DFT results

HSE06 gives alpha-As2Te3 in C2/m a computed direct band gap of 0.88 eV. In the lab, it shows a band gap of 0.43 eV.

r²SCAN predicts that Ge3O8Pt in P2 has a computed direct band gap of 2.39 eV.

HSE06 predicts that MoNa2O4 in Fd-3m has a computed direct band gap of 6.16 eV and a ρ of 3.61 g/cc. Measurements on it find an optical gap of 4.57 eV (absorption edge from [F(R)hv]^2 plot, UV-Vis diffuse reflectance) and a density of 3.6 g/cm³ (cubic, H1_1 type).

HSE06 predicts that Cu8P2S5 in Pmn2_1 has a computed direct band gap of 1.05 eV.